Formula	Symmetry	Functional	Remark	Net moment [μB/atom]	experiment
BiInSeS2	Pnma, orthorhombic	HSE06	-	0.00	-
ScF3	P6/mmm, hexagonal	r²SCAN	-	0.00	-
stannite-type Cu2HgGeS4	-	HSE06	-	0.00	-
Ge2TcSi21O48	P1	r²SCAN	the magnetic order is undecided	0.01	-
Cu2GeSe2S	Imm2, orthorhombic	r2SCAN+rVV10	-	0.00	-
MnIn24As7Te24	P1, triclinic	r2SCAN+rVV10	-	0.00	-
CaIr2P2	P3221, trigonal	r2SCAN+rVV10	-	0.00	-
Y2HfCu4Ge4	Imm2	r²SCAN	-	0.00	-
Sc2Ni2Cu	Immm, orthorhombic	r²SCAN	-	0.00	-
BaMgPF	P4/nmm, tetragonal	r²SCAN	-	0.00	-
pyrochlore Gd2Mo2O7	-	r2SCANh	the magnetic order is undecided	1.64	saturation moment per atom = 1.436 μB (cubic pyrochlore, powder, 2.5 K, magnetisation)
Ba2Ag7	R-3m, rhombohedral	r²SCAN	-	0.00	-
Mg32Nb15AsO72	P3, trigonal	r²SCAN	-	0.00	-
CdMn16Cr7O32	P1	HSE06	the magnetic order is undecided	0.07	-
Ga2AlAsTe2Se	Cm, monoclinic	r2SCAN+rVV10	-	0.00	-
NaSbO2	Pbca, orthorhombic	r²SCAN	-	0.00	-
Fe4Co3	R-3m, rhombohedral	r²SCAN	-	2.37	-
AcTe	Fm-3m, cubic	r2SCAN+rVV10	-	0.00	-
Rb2TcBr4Cl2	I4/mmm, tetragonal	r2SCAN+rVV10	-	0.00	-
CsPdTe	C2/m	r²SCAN	-	0.00	-
TiTa2B4	Immm, orthorhombic	r²SCAN	-	0.00	-
K2HgSnSe4	I-42m, tetragonal	HSE06+D3	-	0.00	-
Ga2GeSe	I-42d, tetragonal	r2SCANh	-	0.00	-
Dy2FeCo2	Immm, orthorhombic	r²SCAN	4f moments left out	0.00	-